Within GGA-PBEsol, the (010) surface of CrF2 (P21/c) (4.6 Å film) is found to have an electron work function of 4.86 eV. A neutral V_Cd center (site 1 of 2) in ZnCdMgO3 (Cm) (36-atom cell) was studied in r²SCAN, where its average outward displacement of the defect's nearest neighbors equals 0.109 angstrom and its max. displacement of host atoms equals 0.126 angstrom. Zr3N4 (I41/amd) was studied in mBJ, where its computed widest gap in the density of states around E_F equals 1.343 eV and its computed energy gap between occupied and unoccupied states equals 1.343 eV. Experimentally, Zr3N4 (phase not stated) has a band gap of 2.2 eV (approximate value). the Zr2HfN3(10-10) surface (P-3m1) (5.5 Å film) was studied in GGA-PBE, where its DOS within ~0.2 eV of E_F equals 0.477 states/eV per atom. Within revPBE, TiV3Al2C2 (P3m1) is found to have a DOS within ~0.4 eV of E_F of 0.509 states/eV per atom. A C_N center in ordered Ti3Al0.25In0.75N (Im-3m) (25% C) was studied in GGA-PBEsol, where its DOS within ~0.4 eV of E_F equals 0.948 states/eV per atom. Within PET-OMat-S+D3(BJ) (machine-learned potential), a nanosheet of thallium(I) oxide (R-3m) (1 layer) is found to have a cleavage energy E_cl of 0.37 J m-2. rock-salt indium nitride (Fm-3m) was studied in r²SCAN, where its polycrystalline longitudinal elastic wave velocity v_l equals 6.245 km/s, its aggregate shear-wave velocity V_S equals 3.571 km/s and its Debye temperature from elastic constants equals 507.5 K. Experiment gives InN (P63mc) a Debye temperature of 660 K (298 K). ordered Mg0.5Zn0.5O (R-3m) was studied in SevenNet-l3i5 (machine-learned potential), where its volume equals 9.9 Å³/atom. In2AlCu3O6 (C2/m) was studied in GGA-PBEsol, where its min. internuclear distance equals 1.828 angstrom. the Al2Ba3Si2(0 1 0) surface (Immm) (12.8 Å film) was studied in PET-OMAD-S (machine-learned potential), where its E_surf equals 0.64 J m-2. In2Ga3AlSb6 (Pm) was studied in DFT-LDA, where its mass per unit volume equals 5.535 g cm⁻³, its average nearest-neighbor distance equals 2.660 angstrom, its unit-cell edge length a equals 7.604 angstrom, its b-axis length equals 4.394 angstrom, its c equals 10.74 angstrom and its conventional unit-cell parameter β equals 90.07 °. the 3R-calcium disilicide(10-11) surface (9.7 Å film) was studied in GGA-PBEsol, where its average nearest-neighbor distance equals 2.576 angstrom, its distance between the top and bottom atomic planes of the slab equals 7.345 angstrom and its min. internuclear distance equals 2.357 angstrom. A neutral Ta_Nb center (site 2 of 2) in ordered Ta0.5Nb0.5N (Cm) (24-atom cell, from the pure elements) was studied in GGA-PBE, where its energy of formation equals 0.05 eV. the corundum-type indium oxide(0001) surface (4.9 Å film) was studied in GGA-PBE, where its E_vac − E_VBM equals 5.62 eV. Experimentally, In2O3 (Ia-3) has an ionisation energy of 8.15 eV. the WTiO5(1 0 0) surface (Pmn21) (9.4 Å film) was studied in GGA-PBEsol, where its average nearest-neighbor distance equals 1.785 angstrom, its distance between the top and bottom atomic planes of the slab equals 8.422 angstrom and its min. internuclear distance equals 1.689 angstrom. Within rev-vdW-DF2, a neutral S_i center in MoSSe (P-6m2) (24-atom cell, from the pure elements) is found to have an energy of formation of 2.18 eV. aluminum chloride (C2/m) was studied in PET-OMat-S+D3(BJ) (machine-learned potential), where its volume equals 22.3 Å³/atom. When it is measured, the volume is 22.09 Å³/atom (diffraction). Within GGA-PBE, a Hg_Ga center (site 2 of 2) in Al2GaN3 (Cm) (1 in 6) is found to have a total magnetization of the cell of 1 μB and a largest local spin magnetic moment μ_spin of 0.150 μB. A nanosheet of alpha-tin monosulfide (3 layers) was studied in r²SCAN+rVV10, where its conduction band minimum below the vacuum level equals 3.42 eV. As measured, SnS (Pnma) has an electron affinity of 3.65 eV (single crystal, 300 K, XPS and IPES). Within r²SCAN, the AlIn2PAs2(0 1 0) surface (Cm) (4.2 Å film) (remark: doubtful: it includes the strain energy of another functional's geometry) is found to have an E_surf of 0.57 J m-2. Br substituting for S (site 4 of 4) in Sn2S2SeTe (P1) (1 in 8) was studied in r²SCAN+D3(BJ), where its unit-cell edge length a equals 3.850 angstrom, its b-axis length equals 6.650 angstrom, its c equals 13.25 angstrom, its average bond length at the dopant site (3 nearest neighbors) equals 2.938 angstrom and its relative change in volume per atom equals 2.834 %. Within GGA-PBE, PdLi2H2 (Fmmm) (remark: doubtful: it relaxed to a cell whose proportions differ from the given one's by over 8%) is found to have a G_VRH of 30.22 GPa, a Young's modulus (Voigt–Reuss–Hill average) of 74.37 GPa, an elastic stiffness c11 of 74.01 GPa, an elastic stiffness c12 of 32.32 GPa, an elastic stiffness c13 of 21.83 GPa and an elastic stiffness c33 of 118.2 GPa. Within GGA-PBEsol, the Mo2WTa2(0 1 0) surface (Fmmm) (9.1 Å film) is found to have an average nearest-neighbor distance of 2.706 angstrom, a distance between the top and bottom atomic planes of the slab of 6.891 angstrom and a min. internuclear distance of 2.674 angstrom.